cubic V<sub>4</sub>Fe<sub>7</sub>RhSi<sub>4</sub> (No. 215) by DFT-LDA => magnetic moment 0.26 μ_B/atom
rhombohedral NpCo<sub>2</sub> (No. 166) by GGA-PBEsol => magnetic moment 0.00 μ_B/atom
CaFeSb2O6 (R3) by r²SCAN => magnetic moment 0.40 μ_B/atom
full-Heusler MnCo<sub>2</sub>Al by optB88-vdW => magnetic moment 1.00 μ_B/atom [experiment: saturation moment per atom 0.99 μB (polycrystal, 5 K, SQUID magnetometry)]
zeta-Mn2N (Pbcn) by r²SCAN => magnetic moment 1.69 μ_B/atom
monoclinic Mg<sub>2</sub>MnIBr<sub>5</sub> (No. 8), FM ordering by PBEsol0 => magnetic moment 0.56 μ_B/atom
hexagonal MnAl<sub>6</sub>Pb<sub>2</sub> (No. 189) by HSE => magnetic moment 0.22 μ_B/atom
MnTe2 (P-3m1) by DFT-LDA => magnetic moment 1.01 μ_B/atom
cubic NiRu (No. 221), in the NiFe lattice by GGA-PBEsol => magnetic moment 0.00 μ_B/atom
rhombohedral RbGdTe<sub>2</sub> (No. 166), in the RbCeTe<sub>2</sub> lattice by M05-2X => magnetic moment 1.75 μ_B/atom
tetragonal FePt<sub>2</sub>Ag (No. 123) by r2SCAN+rVV10 => magnetic moment 1.01 μ_B/atom
monoclinic IrCo<sub>3</sub> (No. 12) by PBEsol+SOC => magnetic moment 1.27 μ_B/atom
rhombohedral Ag<sub>3</sub>Mn<sub>3</sub>VS<sub>8</sub> (No. 166), in the Ag<sub>3</sub>Mn<sub>3</sub>VSe<sub>8</sub> lattice by DFT-LDA => magnetic moment 0.87 μ_B/atom
orthorhombic MnO<sub>2</sub> (No. 58) by WC => magnetic moment 0.00 μ_B/atom
Mo3VSe3Te5 (P3m1), at 3 GPa by rev-vdW-DF2 => magnetic moment 0.07 μ_B/atom
monoclinic MnFe<sub>6</sub> (No. 12), uniaxial strain ε = +2% along [010] by N12 (remark: not the ground state; doubtful) => magnetic moment 0.64 μ_B/atom
orthorhombic CaEuFe<sub>4</sub>Si<sub>4</sub> (No. 65) by GGA-PBEsol => magnetic moment 0.85 μ_B/atom
trigonal Co<sub>2</sub>AuCu<sub>2</sub>In (No. 156) by r²SCAN => magnetic moment 0.49 μ_B/atom
NbV2S5Se (P3m1) by r2SCAN+rVV10 => magnetic moment 0.24 μ_B/atom
monoclinic Fe<sub>3</sub>PtNi<sub>4</sub> (No. 12), biaxial ε<sub>∥</sub> = -4.5%, (010) plane by TM => magnetic moment 1.41 μ_B/atom
hcp Ni (P63/mmc) by r²SCAN => magnetic moment 0.70 μ_B/atom [experiment: Ni (fcc, Fm-3m): saturation moment per atom 0.6 μB]
CeZnPO (R-3m) by PBEsol+SOC => magnetic moment 0.24 μ_B/atom
rhombohedral C<sub>6</sub>H<sub>18</sub>Cr<sub>2</sub>N<sub>12</sub> (No. 148) by r2SCAN+rVV10 => magnetic moment 0.16 μ_B/atom
Mn<sub>2</sub>AlB<sub>2</sub> MAB phase, uniaxial strain ε = +1% along [001] by GGA-PBEsol => magnetic moment 0.15 μ_B/atom
cubic Li<sub>2</sub>NiIn (No. 216), in the Li<sub>2</sub>PtIn lattice by vdW-DF-cx => magnetic moment 0.00 μ_B/atom
triclinic C<sub>10</sub>H<sub>6</sub>Br<sub>2</sub>CuI<sub>4</sub>N<sub>2</sub> (No. 2) by r2SCAN+D3(BJ) => magnetic moment 0.04 μ_B/atom
La2Co4GeSb3 (P-4m2) by revTPSS => magnetic moment 0.18 μ_B/atom
tetragonal Rh<sub>4</sub>CoAl<sub>5</sub> (No. 123) by DFT-LDA => magnetic moment 0.00 μ_B/atom
cubic NaAc<sub>2</sub>FeO<sub>6</sub> (No. 225) by HSE (remark: not the ground state) => magnetic moment 0.30 μ_B/atom
SrMnIrAs2 (F222), -1.6% uniaxial strain along [001] by GGA-PBEsol => magnetic moment 0.00 μ_B/atom
tetragonal MnFe<sub>8</sub>Co<sub>3</sub>Pt<sub>4</sub> (No. 99) by r²SCAN => magnetic moment 2.10 μ_B/atom
tetragonal C<sub>4</sub>H<sub>12</sub>Cl<sub>2</sub>CoN<sub>20</sub> (No. 104), under 4 GPa by vdW-DF => magnetic moment 0.03 μ_B/atom